Simulation summary

In7PAs3Sb3 (Imm2), -2% biaxial strain in the (001) plane
functional: PBE
longest As–neighbour distance in the first coordination sphere: 2.690 Å
out-of-plane strain normal to (001): 2.115 %

TaWMoN3 (R3)
functional: PET-MAD-S 1.6 (machine-learned potential)
lowest Γ-point phonon frequency excluding acoustic modes (imaginary reported as negative): 155.7 cm-1

CuCrO2 (C2/m)
functional: SevenNet-l3i5 (machine-learned potential)
volume: 11.5 Å^3/atom
expt.: CuCrO2 (R-3m): volume = 10.91 Å³/atom (diffraction)

YInGa2O6 (R3)
functional: MACE-MPA-0 (machine-learned potential)
volume: 11.7 Å^3/atom

W2Se3Te (P3m1), +1% (0001) biaxial strain, out-of-plane dimension fixed
functional: optB88-vdW
me*: 0.48 m_e

zinc blende SiGe
functional: AM05
bulk modulus B0: 80 GPa

MgZnO2 (C2/m), at 7.5 GPa
functional: r2SCAN
unit-cell edge length a: 9.815 Å
lattice constant b: 2.960 Å
c-axis length: 5.117 Å
ρ: 5.522 g/cm3
average nearest-neighbor distance: 2.081 Å
shortest Zn nearest-neighbour distance: 2.100 Å

PdNiGeSi (Pm)
functional: PET-OMat-S (machine-learned potential)
shear modulus (VRH average): 49.60 GPa
Hill-averaged Young's modulus: 132.6 GPa
Poisson's ratio (Hill): 0.337
longitudinal sound velocity vl (polycrystalline): 5.128 km s⁻¹
transverse elastic wave velocity in the polycrystal: 2.544 km s⁻¹
Debye temperature (elastic): 349.4 K